Calculated properties

Ga₄In₃P₄As₃ (R3m, rhombohedral) (same cell size and shape as In₃Al₄P₄As₃) was studied in HSE12s, where its theoretical direct band gap equals 0.863 eV.

ZnK₂RbCsP₂ (R3m, rhombohedral) was studied in HSE06, where its theoretical direct band gap equals 1.558 eV.

Within HSE06, Sc₆O (P-31m, trigonal) (uniaxially strained by -3% along [0001]) is found to have a theoretical energy band gap of 0.00 eV.

Within HSE06+D3(BJ), LuSbI₆ (C2, monoclinic) (remark: without LO-TO splitting) is found to have a highest phonon wavenumber at q = 0 (without LO–TO splitting) of 167 1/cm.

Within MACE-MPA-0 (machine-learned potential), Zn₂Ba₄Sb₃P (Cm, monoclinic) is found to have a softest optical mode frequency at q = 0 (negative if unstable) of 45.06 1/cm.

Within r2SCAN, Pt₃PdZn₂Si₄ (C2, monoclinic) is found to have an average DOS within approximately ±0.4 eV of the Fermi level of 0.268 states/eV per atom, an ω_max(Γ) of the simulation cell of 419.6 1/cm and a mixing energy relative to ZnPt₂Si₂ and ZnPd₂Si₂ in the C2/m structure of -4.080 meV per atom.

Within HSE06, Al₂In₂NP₃ (Pmm2, orthorhombic) (uniaxially strained by +3% along [010]) is found to have an a of 3.887 Å, a unit-cell edge length b of 7.892 Å, a cell length c of 5.250 Å, a ρ_calc of 4.027 g/cc, a mean NN distance of 2.222 Å and a distance from phosphorus to the closest atom in its first coordination shell of 2.360 Å.

Within r2SCAN, MgSr₃O₄ (Cmmm, orthorhombic) is found to have a formation enthalpy of -2.79 eV atom⁻¹.

Within HSE06, ilmenite-type ZnGeO3 (R-3) (-2.4% biaxial strain in the (0001) plane) is found to have a theoretical direct band gap of 4.887 eV.

Ba₄Si₂SeS₇ (P1, triclinic) was studied in HSE06, where its theoretical energy band gap equals 3.87 eV.

InRb₂CsBr₃Cl (Pm, monoclinic) was studied in r2SCAN+rVV10, where its theoretical energy band gap equals 3.50 eV.

ZnPbBr₂I₂ (C2/m, monoclinic) was studied in rVV10, where its bulk modulus B equals 21 GPa.

Within PBEsol, PtIn2 (I4/mcm) is found to have an electron-phonon resistivity at 300 K of 11.9 μΩ·cm.

Within HSE06, In₃ZrHf₂Mg₆ (C2/m, monoclinic) (pressurized to 8 GPa) is found to have an average DOS within approximately ±0.4 eV of the Fermi level of 0.332 states/eV per atom.

Sn₃Si₆C (Imm2, orthorhombic) was studied in r2SCAN, where its softest optical mode frequency at q = 0 (negative if unstable) equals 58.63 1/cm.

Al₄GaP₅ (I-4, tetragonal) (+1% (110) biaxial strain) was studied in r2SCAN, where its total energy per atom referenced to zero strain equals 2.118 meV per atom and its mean in-plane normal stress in the tension-positive convention equals 1.641 GPa.

ZnMgS₂ (Pna2₁, orthorhombic) (+0.5% (001) biaxial strain) was studied in HISS, where its theoretical direct band gap equals 4.526 eV.

Within PBEsol, CoYLa (Immm, orthorhombic) is found to have a bulk modulus B of 47 GPa.

tetragonal HfO₂ ([001], [110] shear strain component = +3.6%) was studied in PET-MAD-S 1.6 (machine-learned potential), where its softest optical mode frequency at q = 0 (negative if unstable) equals 64.64 1/cm.

cubic FeLaO₃ was studied in HSE06, where its largest on-site spin moment equals 4.168 μB. Experiment gives FeLaO3 (orthorhombic perovskite, Pnma) an ordered moment of 4.6 μB (for Fe).

Within SevenNet-l3i5 (machine-learned potential), Zr₃N₄ (C2/m, monoclinic) is found to have a V/N of 13.9 A^3/atom. When Zr3N4 (I-43d) is measured, the volume is 10.94 Å³/atom (diffraction).

Within MACE-MPA-0 (machine-learned potential), CdCa₂TeO₆ (Fm-3m, cubic) is found to have a formation enthalpy of -1.92 eV atom⁻¹.

TiHf₂O₆ (P-3m1, trigonal) was studied in rVV10, where its V/N equals 13.4 A^3/atom.

Within PBEsol, SrZn2AlGe (I4mm) is found to have a bulk modulus B of 62 GPa.

GaAuTe₂ (P1, triclinic) (-0.5% (001) biaxial strain) was studied in rVV10 (remark: doubtful: the gap is so narrow that the bands may be crossed or inverted), where its theoretical direct band gap equals 0.488 eV.

Zn₂OS (I-42d, tetragonal) (-3.6% (100) biaxial strain) was studied in BEEF-vdW, where its V/N equals 15.6 A^3/atom.

Within PBEsol, Mo₂VNb (Imm2, orthorhombic) is found to have a V/N of 15.2 A^3/atom.

Cd5SSe2Te2 (I4mm) was studied in v2-sregTM, where its average DOS within approximately ±0.2 eV of the Fermi level equals 0.132 states/eV per atom.

SnAg₅ (R32, rhombohedral) (+3.6% (10-10) biaxial strain, out-of-plane dimension fixed) was studied in PBEsol, where its average DOS within approximately ±0.2 eV of the Fermi level equals 0.275 states/eV per atom, its total energy per atom referenced to zero strain equals 29.67 meV per atom and its mean in-plane normal stress in the tension-positive convention equals 6.773 GPa.

Al₄Ir₆VTa (I4/mmm, tetragonal) (uniaxially strained by +1.2% along [001]) was studied in SevenNet-0 (machine-learned potential) (remark: without LO-TO splitting), where its highest phonon wavenumber at q = 0 (without LO–TO splitting) equals 378 1/cm.

Within r2SCAN, GaCuBe₂Te₄ (I-42m, tetragonal) is found to have a softest optical mode frequency at q = 0 (negative if unstable) of 78.89 1/cm, an orientationally averaged electronic relative permittivity ε_r,∞ of 8.675 and a static refractive index n(0) averaged over directions of 2.945.

CaMgAsO4F (C2/c) was studied in r2SCAN+D3(BJ)-ATM (remark: doubtful: it includes the strain energy of another functional's geometry), where its formation enthalpy equals -2.77 eV atom⁻¹.